First-principles data

formula  symmetry  system  method  remark  result  observed
AuCaRuSi$_2$  I$\bar{4}$m2  -  HISS  -  bulk modulus 138 GPa  -
AlAs  -  uniaxial ε_[110] = +3%, ε$_⊥$ = 0  LAK  -  energy relative to the unstrained cell 9.165 meV/atom; uniaxial stress, positive in tension 4.064 GPa  -
C$_2$LaRh  Amm2  -  HSE12+SOC  -  volume 14.8 Å³/atom  -
Ba$_2$GeMg$_4$Si$_3$Sr$_2$  I4mm  -  PBEsol  -  calculated band gap 0.00 eV  -
AsNaSn  P3m1  -  r2SCAN  -  lattice constant a 4.014 Å; lattice constant c 5.917 Å; density 4.356 g/cm³; mean distance to the nearest neighbour 2.804 Å  -
PdTe2  P-3m1  -1.5% uniaxial strain along [0001]  LDA (VWN)  -  density of states within about 0.2 eV of the Fermi level 0.490 states/eV per atom; mean Fermi velocity 6.389 10⁵ m/s  -
Cd$_2$S$_3$SeSn$_2$  R3m  with the lattice vectors of Pb$_2$Sn$_2$S$_3$Se  PBEsol  -  lowest optical phonon at the zone centre (negative if imaginary) -42.79 cm⁻¹  -
CuNaSe  Cmcm  at p = 4 GPa  HSE06  -  calculated band gap 2.44 eV  -
Cu$_2$S$_4$TiZn  I$\bar{4}$2m  -  PBEsol  -  volume 18.3 Å³/atom  -
N$_3$NbTa$_2$  Cm  -  HSE06  -  formation energy -1.29 eV/atom  -
LaNi2As2  I4/mmm  +1.5% biaxial strain in the (001) plane  HSEsol  without LO-TO splitting  highest zone-center phonon frequency 236 cm-1  -
AlAs$_2$Ga$_2$P  Cm  -  PBEsol  -  bulk modulus 75 GPa  -
CdI2-type NiTe$_2$  -  -  LDA  -  volume 21.1 Å³/atom  volume 22.94 Å³/atom (diffraction)
NbSe$_4$  P4/mcc  -  PBEsol  -  elastic constant C33 134.1 GPa; elastic constant C44 26.55 GPa; Poisson's ratio (Hill average) 0.225; longitudinal speed of sound in a polycrystal 4.141 km/s; transverse speed of sound in a polycrystal 2.466 km/s; elastic Debye temperature 290.0 K  -
BCo$_3$Ti  Pm$\bar{3}$m  with the lattice vectors of ZrCo$_3$B  r2SCAN  doubtful  net magnetic moment 0.60 μB/atom  -
FLaSe  P6$_3$mc  -  HSE06  -  calculated band gap 3.57 eV  FLaSe (P4/nmm): band gap 2.3 eV (powder, diffuse reflectance)
Al$_2$P$_4$SnZn  I$\bar{4}$2m  -  HSE06  without LO-TO splitting  highest zone-center phonon frequency 429 cm-1  -
GeInSb  P6$_3$mc  -  PBEsol  -  bulk modulus 43 GPa  -
rhombohedral BaBiO$_3$  -  +2.25% (11$\bar{2}$0) biaxial strain  r2SCAN+rVV10  doubtful: the cells may differ in a second way, such as a distortion that only some of them made, so their differences needn't come from the stated change  energy relative to the unstrained cell 5.307 meV/atom  -
GaLiNbRh  F$\bar{4}$3m  -  LDA  -  hole mass (harmonic mean over directions) 0.238 m_e  -
Ru2CoAl4  R-3m  -  HSE06  -  volume 14.0 Å³/atom  -
As$_2$Ir$_2$Sr  I4/mmm  -  r2SCAN  -  volume 20.2 Å³/atom  -
NaLaIn2Br6  R3  -  evGW@r2SCAN  -  calculated band gap 6.27 eV  -
Pb$_3$SnTe$_4$  P4/mmm  -  HISS  -  calculated smallest direct gap 0.793 eV  -